1. AlCu (P-6m2), (11-20) surface, 6.9 Å film: vdW-DF-cx E_vac − E_F 4.07 eV
2. SnSSe (#156), sheet, 3-layer slab: LDA (remark: doubtful) electron affinity χ 5.46 eV
3. La3Pd2 (#148): r2SCAN calculated VBM–CBM gap 0.00 eV
4. BN (boron nitride) (#187), sheet, 4-layer slab: revPBE (remark: doubtful) electron affinity χ 1.35 eV; vs experimental value: BN (cubic, F-43m): electron affinity -0.3 eV
5. Co8GeSi7 (#146): PET-OMat-S (machine-learned potential) G_VRH 108.5 GPa, isotropic Young's modulus in the Voigt–Reuss–Hill (VRH) scheme 277.5 GPa, second-order elastic constant C11 355.8 GPa, second-order elastic constant C12 136.8 GPa, second-order elastic constant C13 133.3 GPa, second-order elastic constant C33 359.5 GPa
6. AuCrS2 (#166), neutral H_{i}, 32-atom simulation cell: PBE (remark: doubtful) total spin moment per cell 0.004 μ_B, largest atomic spin magnetic moment 2.908 μ_B
7. GaBP2 (#160), Sn_{Ga}, 1 out of 7: PET-MAD-S 1.6+D3(BJ) (machine-learned potential) substitutional energy 1.52 eV
8. (010) CdHg2Te3 surface (#44), 13.8 Å slab: SevenNet-0 (machine-learned potential) specific surface energy 0.07 J/m2
9. TiCoNiAl (P4mm): PBEsol lowest optical-branch frequency at the BZ center (negative for an imaginary mode) 158.8 cm^-1
10. sulvanite Cu3NbS4 (P-43m), neutral Nb-on-Cu antisite, 32-atom cell: PBEsol calculated largest energy gap near the Fermi level 0.242 eV, calculated E_LUMO − E_HOMO 0.000 eV
11. BaSrTi2O6 (BST50) (#123): PBEsol atomic volume 12.2 Å^3/atom
12. YScN2 (P4/mmm), neutral Y vacancy, 32-atom cell, from the pure elements: PET-OMat-S (machine-learned potential) formation energy E_f 8.66 eV
13. Al5In3O12 (#1): SevenNet-0 (machine-learned potential) heat of formation -2.40 eV/atom
14. Pt2TiAl6 (#12), Zn_{Al} (4-fold site), 1 out of 24: PBE a 5.786 angstrom, unit cell dimension b 5.801 angstrom, lattice constant c 10.39 angstrom, average distance from the dopant site to its 4 nearest neighbors 2.594 angstrom, ΔV/V (per-atom volumes) -0.022 %
15. PdPtGe (#1), Bi_{Ge} (site 1 of 3), 1 out of 9: r2SCAN DOS within ~0.4 eV of E_F 0.207 states/eV per atom
16. Ni (Fm-3m), (111) surface, 18.0 Å film: PBEsol mean NN distance 2.438 angstrom, z_max − z_min of the slab's atomic positions 15.93 angstrom, shortest interatomic distance d_min 2.427 angstrom
17. Ir2Pd (I4/mmm), (100) surface, 6.9 Å film: PBEsol E_vac − E_F 4.94 eV
18. (11-20) ScIn2GaO6 surface (#187), 6.9 Å slab: PBE specific surface energy 1.04 J/m2
19. antifluorite Na2S (Fm-3m), (111) surface, 7.5 Å film: HSE03 E_vac − E_VBM 4.54 eV
20. Al2InGaTeSe3 (#8), sheet, 2-layer slab: HSE06@PBE (remark: doubtful) electron affinity χ 3.91 eV
21. Ga3AlAs4 (#1), +1% biaxial strain in the (001) plane ({311} of the parent cubic lattice): r2SCAN+D4 calculated largest energy gap near the Fermi level 1.089 eV, calculated E_LUMO − E_HOMO 1.089 eV; vs experimental value: Ga0.75Al0.25As (alloy, F-43m): band gap 1.81 eV (film, 300 K, direct, reflectivity)
22. ZnSnTe2 (#123): PBE (remark: doubtful) DOS within ~0.4 eV of E_F 0.284 states/eV per atom
23. TiTaAl4 (#38), Zr_{Ti}, 16.7% Zr doping: r2SCAN DOS within ~0.4 eV of E_F 0.388 states/eV per atom
24. Hf2Ti3CN4 (#166), Nb_{Ti} (site 2 of 2), 1 out of 12: r2SCAN a 3.118 angstrom, lattice constant c 37.74 angstrom, average distance from the dopant site to its 6 nearest neighbors 2.203 angstrom, ΔV/V (per-atom volumes) 0.589 %
25. MgO (magnesium oxide) (#225): PBE atomic volume 9.8 Å^3/atom; vs experimental value: volume 9.34 Å³/atom (300 K, diffraction)
26. (100) SnGeO4 surface (#113), 6.9 Å slab: PBE calculated lowest direct bandgap 1.772 eV
27. InGaAl2Sb4 (#6): PBEsol (remark: doubtful: the gap is so narrow that the bands may be inverted) electron band mass 0.04 m_0
28. (010) Ga2AlAs3 surface (#44), 6.1 Å slab: BLYP+D3(BJ) E_vac − E_VBM 4.93 eV
29. PbSn4SeTe4 (#107): PBE atomic volume 32.8 Å^3/atom
30. AuSb2 (Pa-3), (001) surface, 13.3 Å film: PBEsol specific surface energy 0.49 J/m2
31. CuPt-ordered In2PAs, neutral V_{As}, 28-atom simulation cell: revTPSS calculated largest energy gap near the Fermi level 0.929 eV, calculated E_LUMO − E_HOMO 0.000 eV
32. (001) LaMnSi2 surface (#63), 8.1 Å slab: r2SCAN DOS within ~0.2 eV of E_F 0.516 states/eV per atom, DOS spin polarization near E_F -20.38 %, largest atomic spin magnetic moment 3.469 μ_B